Simulation summary

rMS-RPBEl predicts that In₃AsS₃(010) surface (#8) (film 6.1 angstroms in thickness) has a calculated electronic band gap of 1.3 eV.
HSE06 predicts that Co₂V₂O₇ (#12) has a calculated electronic band gap of 2.7 eV.
r2SCAN predicts that CsTlTeSe2 (C2/m) has a calculated electronic band gap of 0.0 eV.
HISS gives CoAl₅ (#164) a calculated electronic band gap of 0.0 eV.
HSE06 predicts that Ag₂CdSiS₂Se₂(110) surface (#42) (film 11.3 angstroms in thickness) has a calculated electronic band gap of 1.8 eV.
Measurements on bulk Mo0.8W0.2Se2 (alloy, P63/mmc) find a smallest direct gap of 1.55 eV (single crystal, 300 K, A exciton transition energy, exciton binding not added, piezoreflectance). HSE06+D3(BJ) predicts that a nanosheet of WMo₄Se₁₀ (#8) (1 monolayer) has a calculated electronic band gap of 1.9 eV.
r2SCAN predicts that MoWCoNi₄Cu (#107) has a calculated electronic band gap of 0.0 eV.
HISS+SOC gives a (010) film of Li2TlCl3 (about 8 Å thick (on the ordered crystal's own axes), with Rb for the outermost Tl) a calculated electronic band gap of 5.4 eV.
HSE06 gives the (0001) surface of SnTe2 (P-3m1) (5.7 Å film) (remark: doubtful) a calculated electronic band gap of 0.5 eV.
HISS+SOC gives Ba₄Sr₃Ca₂ (#12) a calculated electronic band gap of 0.0 eV.
HSE06 predicts that the (110) surface of MgZrZn2 (P4/mmm) (6.5 Å film) has a calculated electronic band gap of 0.0 eV.
Experiment gives bulk MgB2 (P6/mmm) a band gap of 0 eV (a metal, no gap). LDA gives AlB2-type MgB₂(10-11) surface (film 12.7 angstroms in thickness) a calculated electronic band gap of 0.0 eV.
DD-r2SCANH gives YAgTeS (#35) a calculated electronic band gap of 1.3 eV.
HISS gives CsHO (#62) a calculated electronic band gap of 6.1 eV.
HSE06 predicts that the (10-10) surface of ScIrGa (P-62m) (6.1 Å film) has a calculated electronic band gap of 0.0 eV.
r2SCAN predicts that Cs₂PoI₆(111) surface (#225) (film 6.8 angstroms in thickness) has a calculated electronic band gap of 2.2 eV.
HISS predicts that Sr₂LaAg₆(10-10) surface (#191) (film 14.2 angstroms in thickness) has a calculated electronic band gap of 0.0 eV.
HSE12 gives RhPSe(001) surface (#198) (film 11.6 angstroms in thickness) a calculated electronic band gap of 0.9 eV.
HSE06+D3 gives a sheet of HfZrTi2S8 (C2/m) (1 layer) a calculated electronic band gap of 1.2 eV.
Experimentally, BaSrTi2O6 (alloy, Pm-3m) has a band gap of 3.46 eV (film, optical absorption edge). HSE06 predicts that BaSrTi₂O₆ (#160) has a calculated electronic band gap of 3.8 eV.
HSE06+D3(BJ) gives Mo₅S₆Se₄ (#8) a calculated electronic band gap of 1.4 eV.
HSE06 gives SrTe₂(100) surface (#140) (film 6.9 angstroms in thickness) a calculated electronic band gap of 2.1 eV.
GW (G0W0@HSE06) gives Ba2H2BrCl3 (Pm) a calculated electronic band gap of 7.8 eV.
r2SCAN predicts that B₃N₂P(100) surface (#119) (film 8.3 angstroms in thickness) has a calculated electronic band gap of 0.4 eV.
HSE12 predicts that CoRu₃Ag₆Cu₆ (#6) has a calculated electronic band gap of 0.0 eV.
HSE06 predicts that KCdSbCl₆(11-20) surface (#149) (film 3.4 angstroms in thickness) has a calculated electronic band gap of 3.2 eV.
PBEsol gives Co₃PtCu₅ (#42) a calculated electronic band gap of 0.0 eV.
HSE06 gives GaB₂ (#191) a calculated electronic band gap of 0.0 eV.
HSE06 predicts that Al₂GeTe(110) surface (#122) (film 10.5 angstroms in thickness) has a calculated electronic band gap of 0.9 eV.
r2SCAN predicts that V₃Mo₄(100) surface (#139) (film 7.6 angstroms in thickness) has a calculated electronic band gap of 0.0 eV.
HSE06 predicts that Co₅GeSi₄(110) surface (#83) (film 4.5 angstroms in thickness) has a calculated electronic band gap of 0.0 eV.
HSE12s gives MgCd₄S₅ (#160) a calculated electronic band gap of 2.5 eV.